Task: estimate the SCAN result for AgMgO$_{6}$Se$_{2}$ [No. 12] (uniaxially strained by +2.4% along [100], zero transverse strain).
Answer: near-Fermi-level density of states (DOS, window half-width ≈ 0.2 eV) 0.234 states/eV per atom

Q: What does DFT (PBEsol) give for CSc$_{4}$Se$_{3}$ [No. 65]?
A: The formation enthalpy is -1.48 eV per atom.

Q: What does DFT (r2SCAN) give for ordered SrMgAuSi$_{1.5}$Ge$_{0.5}$ [No. 5]?
A: The a is 6.154 Å, the unit cell dimension b is 10.96 Å, the c is 6.155 Å, the density ρ is 6.196 g/cm3, the average nearest-neighbour interatomic distance is 2.669 Å and the β angle of the conventional unit cell is 90.69 deg.

Task: estimate the Stillinger-Weber (force field) result for ordered HgSe$_{0.8}$Te$_{0.2}$ [No. 160] (-2.4% [0001] uniaxial strain).
Answer: volume per atom 28.9 Å³ per atom

Q: What does DFT (r2SCAN) give for CMoNNb [No. 160] (under 10 GPa pressure)?
A: The volume per atom is 10.5 Å³ per atom.

Task: estimate the DFT (PBEsol) result for B$_{2}$Mo$_{3}$ [No. 127].
Answer: electron-phonon resistivity at 300 K 20.3 μΩ cm

Task: estimate the MACE-MPA-0 (machine-learned potential) result for Sc3Pd2Ru [P4/mmm].
Answer: bulk modulus B$_{0}$ 114 GPa

Task: estimate the SevenNet-l3i5 (machine-learned potential) result for Al$_{3}$Co$_{2}$ [No. 164] (remark: without LO-TO splitting).
Answer: ω$_{max}$(Γ) 364 cm⁻¹

Task: estimate the rVV10 result for TlSiS3 [P-31m] (+1% biaxial strain in the (0001) plane).
Answer: lowest q = 0 optical phonon frequency ν$_{opt}$ (minus sign if imaginary) 23.23 cm⁻¹

Q: What does DD-r2SCANH give for cadmium diarsenide [No. 98] (-4.5% equibiaxial strain in (110))?
A: The calculated minimum vertical band gap is 1.657 eV.

Task: estimate the hybrid DFT (HSE06) result for Cl$_{2}$CsIn [No. 15] (cell parameters taken from CsInBr$_{2}$).
Answer: calculated minimum vertical band gap 3.539 eV

Q: What does DFT (PBEsol) give for BRh$_{3}$Sm [No. 221]?
A: The volume per atom is 14.6 Å³ per atom.
As measured, it has a volume of 14.76 Å³/atom (diffraction).